Computed values

Compound, Space group, Case, experimental value, Theory, Remark, Result
Sc5Al2N7, #12, (001) in-plane biaxial strain of -0.5%, -, PET-OMat-S (machine-learned potential), -, "energy relative to the unstrained cell 0.766 meV/atom; mean in-plane stress, positive in tension -2.287 GPa"
In2AuSb3, #164, same cell size and shape as In2GaSb3, -, r²SCAN, -, mean distance to the nearest neighbour 2.906 Å; mean distance from the Au site to its 6 nearest neighbours 2.818 Å
4H-SnS2, -, -, "band gap = 2.22 eV (4-layer polytype, optical absorption)", PBE0, -, calculated band gap 2.50 eV
HgCd2S2Se, #156, -, -, GGA-PBEsol, doubtful: the gap is so narrow that the bands may be crossed or inverted, calculated band gap 0.11 eV
Li2Ni3Ga, #166, (10-10) in-plane biaxial strain of +2%, -, GGA-PBE, -, calculated band gap 0.00 eV
HgMnGaF6, P321, -, -, PBE+U, -, lattice constant a 9.519 Å; lattice constant c 5.115 Å
Ca2FeSbO6, P21/m, +4.5% biaxial strain in the (100) plane, -, MACE-MPA-0 (machine-learned potential), not the ground state, "energy relative to the unstrained cell 37.83 meV/atom; mean in-plane stress, positive in tension 10.38 GPa"
L12 LaPd3, #221, -, a = 4.233 Å (ordered Cu3Au type), GGA-PBEsol, -, density 10.64 g/cm³; mean distance to the nearest neighbour 2.935 Å; lattice constant a 4.150 Å; mean distance from the Pd site to its 12 nearest neighbours 2.935 Å
β-PbF2, -, +3% [110]/[001] shear strain, "unstrained PbF2 (Fm-3m): highest zone-centre phonon = 257 cm⁻¹ (300 K, Raman scattering)", GGA-PBE, without LO-TO splitting, top optical phonon 239 cm⁻¹
Hf8C5, #166, same cell size and shape as Ti8C5, -, DFT-LDA, -, density of states within about 0.4 eV of the Fermi level 0.374 states/eV per atom
infinite-layer SrFeO2, #123, spin polarisation off, -, PBE+U, doubtful: the cell isn't fully relaxed, density of states within about 0.4 eV of the Fermi level 1.017 states/eV per atom; energy relative to the ferromagnetic start 3479 meV per Fe atom
GaAlAs2, #123, -, -, WC, -, density of states within about 0.2 eV of the Fermi level 0.501 states/eV per atom; mean Fermi velocity 6.771 10⁵ m/s